{"formula": "HfTiN2", "sg": "P3m1", "case": "+1% uniaxial strain along [1-100]", "xc": "MACE-MPA-0 (machine-learned potential)", "mean atomic volume [Å³ per atom]": 10.7}
{"formula": "α-B", "sg": "R-3m", "case": "-0.75% uniaxial strain along [1-100]", "xc": "CHGNet 0.3.0 (machine-learned potential)", "remark": "without LO-TO splitting", "highest optical phonon frequency at Γ [cm⁻¹]": 1009}
{"formula": "trigonal WVS₂Se₂", "sg": "P3m1", "case": "(0001)-plane biaxial strain: -2%", "xc": "vdW-DF-cx", "computed band gap E_g [eV]": 0.00}
{"formula": "tetragonal calcium bismuth tantalum oxide Ca₂BiTaO₆", "sg": "P4/mmm", "xc": "DFT-LDA", "remark": "without LO-TO splitting", "highest optical phonon frequency at Γ [cm⁻¹]": 831}
{"formula": "HMnO2", "sg": "Pnma", "case": "started as Pnma", "xc": "MACE-MPA-0 (machine-learned potential)", "remark": "not the ground state", "mean atomic volume [Å³ per atom]": 9.2, "observed": "volume = 8.72 Å³/atom (diffraction)"}
{"formula": "orthorhombic GdNi intermetallic", "sg": "Cmcm", "case": "-1.2% strain applied along the [001] axis", "xc": "MACE-MPA-0 (machine-learned potential)", "mean atomic volume [Å³ per atom]": 20.7, "observed": "unstrained GdNi (Cmcm): volume = 20.66 Å³/atom (diffraction)"}
{"formula": "orthorhombic In₂Al₂AsSb₃", "sg": "Pmm2", "case": "(100)-plane biaxial strain: +1.6%", "xc": "DFT (PBEsol)", "mean atomic volume [Å³ per atom]": 30.8}
{"formula": "tungsten titanium molybdenum sulfide WTiMoS₆", "case": "2D form, -0.5% in-plane uniaxial strain perpendicular to the shortest lattice vector", "xc": "PW91", "ionisation energy [eV]": 6.20}
{"formula": "orthorhombic TiMo intermetallic", "sg": "Cmmm", "xc": "DFT (PBE)", "remark": "without LO-TO splitting", "highest optical phonon frequency at Γ [cm⁻¹]": 228}
{"formula": "orthorhombic Hf₃SiO₈", "sg": "Immm", "case": "(100)-plane biaxial strain: -1.5%", "xc": "LAK", "directionally averaged hole effective mass (harmonic mean) [m_e]": 1.707, "total energy per atom referenced to zero strain [meV per atom]": 7.432, "average of the two in-plane principal stresses (tension taken as positive) [GPa]": -6.577}
{"formula": "B2 MnZn", "sg": "Pm-3m", "case": "+0.8% biaxial strain in the (001) plane", "xc": "MACE-MPA-0 (machine-learned potential)", "mean atomic volume [Å³ per atom]": 13.7, "observed": "unstrained MnZn (Pm-3m): volume = 14.47 Å³/atom (diffraction)"}
{"formula": "Sn₂Ge₂SeTe₃", "case": "2D form", "xc": "DFT-LDA", "remark": "doubtful", "ionisation energy [eV]": 4.17}
{"formula": "Cr2CN", "sg": "R-3m", "case": "spins ferromagnetic", "xc": "DFT (PBEsol)", "DOS near E_F (about ±0.2 eV) [states/eV per atom]": 0.707, "average band velocity magnitude at E_F [10⁵ m/s]": 2.623, "spin polarisation in the vicinity of the Fermi level [%]": 34.70, "largest atomic spin magnetic moment [μB]": 1.464}
{"formula": "orthorhombic PdAuBi₈ intermetallic", "sg": "C222", "case": "-0.75% strain applied along the [010] axis", "xc": "DFT (PBEsol)", "longest Bi–X distance (X = first-shell neighbor) [angstrom]": 3.595, "average lateral strain [%]": 0.240}
{"formula": "InAlP2", "sg": "P-4m2", "xc": "DFT-LDA", "computed smallest direct gap [eV]": 1.716, "observed": "In0.5Al0.5P (zincblende random alloy, F-43m): smallest direct gap = 2.6 eV (film, low-temperature optical absorption)"}
{"formula": "AgCu2Sn", "sg": "Pm", "case": "+0.8% uniaxial strain along [010]", "xc": "DFT-LDA", "DOS near E_F (about ±0.2 eV) [states/eV per atom]": 0.239, "total energy per atom referenced to zero strain [meV per atom]": 0.251, "applied uniaxial stress (σ > 0 for tension) [GPa]": 0.586}
{"formula": "Si3C2Ge", "sg": "P3m1", "xc": "PBE+D3(BJ)", "mean atomic volume [Å³ per atom]": 12.8}
{"formula": "trigonal magnesium zinc oxide MgZn₇O₈", "sg": "P3m1", "xc": "DFT (PBEsol)", "computed band gap E_g [eV]": 0.85}
{"formula": "orthorhombic cadmium manganese titanium oxide CdMnTi₂O₆", "sg": "Pmc2₁", "xc": "PBE+U", "magnetic moment [μB per atom]": 0.00}
{"formula": "GaAl3N4", "sg": "P-43m", "case": "+2% biaxial strain in the (001) plane, other dimensions held", "xc": "DFT (PBE)", "remark": "without LO-TO splitting", "highest optical phonon frequency at Γ [cm⁻¹]": 663}
{"formula": "monoclinic GeSi₅N₈", "sg": "Pm", "case": "(001)-plane biaxial strain: -3%", "xc": "DFT (PBEsol)", "electron effective mass [m_e]": 0.79}
{"formula": "rhombohedral Mn₂P₂S₃Se₃", "sg": "R3", "xc": "r2SCAN0", "computed band gap E_g [eV]": 3.27}
{"formula": "trigonal IrRhCo₈ intermetallic", "sg": "P3m1", "case": "(0001)-plane biaxial strain: +0.75%", "xc": "DFT (PBE)", "computed band gap E_g [eV]": 0.00}
{"formula": "MoSSe", "case": "2D form, +2% equibiaxial in-plane strain", "xc": "rSCAN", "total energy per atom referenced to zero strain [meV per atom]": 11.29, "average in-plane stress (tensile positive) [N/m]": 2.935}
{"formula": "rhombohedral gallium aluminum oxide Ga₃AlO₆", "sg": "R3", "case": "(0001)-plane biaxial strain: -0.8%", "xc": "DFT (r2SCAN)", "electron effective mass [m_e]": 0.30}
{"formula": "trigonal yttrium scandium aluminum nitride YScAlN₃", "sg": "P3m1", "xc": "PET-MAD-S 1.6 (machine-learned potential)", "remark": "without LO-TO splitting", "highest optical phonon frequency at Γ [cm⁻¹]": 705}
{"formula": "cubic tungsten sulfide WS₂", "sg": "Fd3̄m", "xc": "DFT (PBEsol)", "calculated density [g/cm^3]": 8.177, "nearest-neighbor distance averaged over all atoms [angstrom]": 2.413, "cell length a [angstrom]": 9.305, "mean W-site bond distance (CN = 6) [angstrom]": 2.413, "observed": "WS2 (P63/mmc): density = 7.725 g/cm³ (single crystal, X-ray density, X-ray diffraction)"}
{"formula": "cubic Ba₄Se₃S", "sg": "Pm3̄m", "xc": "DFT (PBEsol)", "mean atomic volume [Å³ per atom]": 34.6}
{"formula": "Be2CGe", "sg": "P63/mmc", "xc": "DFT (PBE)", "computed band gap E_g [eV]": 0.00}
{"formula": "monoclinic calcium magnesium zinc arsenide CaMgZn₄As₄", "sg": "P2/m", "case": "(001)-plane biaxial strain: -1.2%", "xc": "LDA+U", "total energy per atom referenced to zero strain [meV per atom]": 2.774, "average of the two in-plane principal stresses (tension taken as positive) [GPa]": -1.853}
{"formula": "monoclinic Bi₄PO₄Br", "sg": "C2/m", "xc": "SevenNet-0 (machine-learned potential)", "lowest zone-center optical phonon frequency (negative if imaginary) [cm⁻¹]": -35.62}
{"formula": "hexagonal strontium calcium oxide SrCaO₂", "sg": "P6̄m2", "case": "+1% strain applied along the [11̄00] axis", "xc": "PBE+D3", "computed smallest direct gap [eV]": 3.284}